Calculated properties

- zircon-type YCrO$_4$: DFT-r2SCAN Cr local moment 0.80 Bohr magnetons
- La2Sc2Sn2O (I4/mmm): DFT-r2SCAN La local moment 0.19 Bohr magnetons, Sc local moment 0.14 Bohr magnetons, Sn local moment -0.04 Bohr magnetons
- Ti2Co6B (Fm-3m): DFT-r2SCAN Ti local moment -0.46 Bohr magnetons, Co local moment 0.77 Bohr magnetons, B local moment -0.06 Bohr magnetons
- tetragonal Fe2B (I4/mcm): DFT-r2SCAN Fe local moment 2.45 Bohr magnetons, B local moment -0.18 Bohr magnetons; vs measured: ordered moment 1.9 μB (tetragonal CuAl2-type, for Fe)
- Pu$_3$IBr$_7$ (Cm, no. 8): r2SCAN+rVV10 I local moment -0.05 Bohr magnetons
- RbReH$_2$Cl$_8$ (P-1, no. 2): r2SCAN+rVV10 Re local moment 1.21 Bohr magnetons
- manganese vanadium telluride (MnVTe$_4$) (P2/m, no. 10): r2SCAN+rVV10 Mn local moment 3.55 Bohr magnetons, V local moment 1.78 Bohr magnetons
- silver palladium bromide (Ag$_3$PdBr$_8$) (R-3m, no. 166): r2SCAN+rVV10 Ag local moment 0.15 Bohr magnetons, Pd local moment 0.17 Bohr magnetons
- niobium chromium silicide (NbCrSi) (P-62m, no. 189): DFT-r2SCAN Nb local moment -0.31 Bohr magnetons, Cr local moment 2.36 Bohr magnetons
- epsilon-Fe$_3$Ge: DFT-r2SCAN Fe local moment 2.67 Bohr magnetons, Ge local moment -0.13 Bohr magnetons; vs measured: ordered moment 2 μB (hexagonal kagome, Mn3Sn type, for Fe)
- SrMo2(PO4)3 (R-3c): DFT-r2SCAN Mo local moment 1.39 Bohr magnetons
- CoPaTe2 (R3m): r2SCAN+rVV10 Co local moment 0.69 Bohr magnetons, Pa local moment -0.48 Bohr magnetons
- BaSrZnAl (R3m): r2SCAN+rVV10 Ba local moment 0.09 Bohr magnetons, Sr local moment 0.04 Bohr magnetons, Al local moment 0.04 Bohr magnetons
- La5ScZn4 (P4/mmm): DFT-r2SCAN Sc local moment 0.31 Bohr magnetons
- YCmCl$_6$ (C2, no. 5): r2SCAN+rVV10 site-projected magnetic moment of curium 6.67 Bohr magnetons
- rhombohedral Ag2IrCl6 (R-3): r2SCAN+rVV10 Ag local moment 0.10 Bohr magnetons, Ir local moment 0.31 Bohr magnetons, Cl local moment 0.06 Bohr magnetons
- manganese iridium chloride (MnIrCl$_6$) (C2, no. 5): r2SCAN+U+rVV10 Mn local moment 4.33 Bohr magnetons, Ir local moment -0.37 Bohr magnetons
- cubic SrCoO$_3$: DFT-r2SCAN Co local moment 2.28 Bohr magnetons, O local moment 0.19 Bohr magnetons; vs measured: ordered moment 2.1 μB (cubic perovskite, polycrystal, for Co, electrochemical synthesis)
- Ti$_2$OF$_5$ (I4/mmm, no. 139): DFT-r2SCAN Ti local moment 0.36 Bohr magnetons, O local moment -0.06 Bohr magnetons
- A-site-ordered perovskite YCu$_3$Mn$_4$O$_{12}$: DFT-r2SCAN Cu local moment -0.61 Bohr magnetons, Mn local moment 2.71 Bohr magnetons, O local moment -0.05 Bohr magnetons
- calcium palladium vanadium oxide (CaPd$_3$V$_4$O$_{12}$) (Im-3, no. 204): DFT-r2SCAN Pd local moment 0.06 Bohr magnetons, V local moment 0.88 Bohr magnetons, O local moment -0.06 Bohr magnetons
- CaCu5-type LaCo5 (P6/mmm): DFT-r2SCAN La local moment -0.26 Bohr magnetons
- CrSeI (Cmcm, no. 63): r2SCAN+rVV10 Cr local moment 2.93 Bohr magnetons, Se local moment -0.15 Bohr magnetons, I local moment -0.03 Bohr magnetons
- yttrium iron oxide (Y$_2$Fe$_2$O$_7$) (Fd-3m, no. 227): DFT-r2SCAN Fe local moment 3.36 Bohr magnetons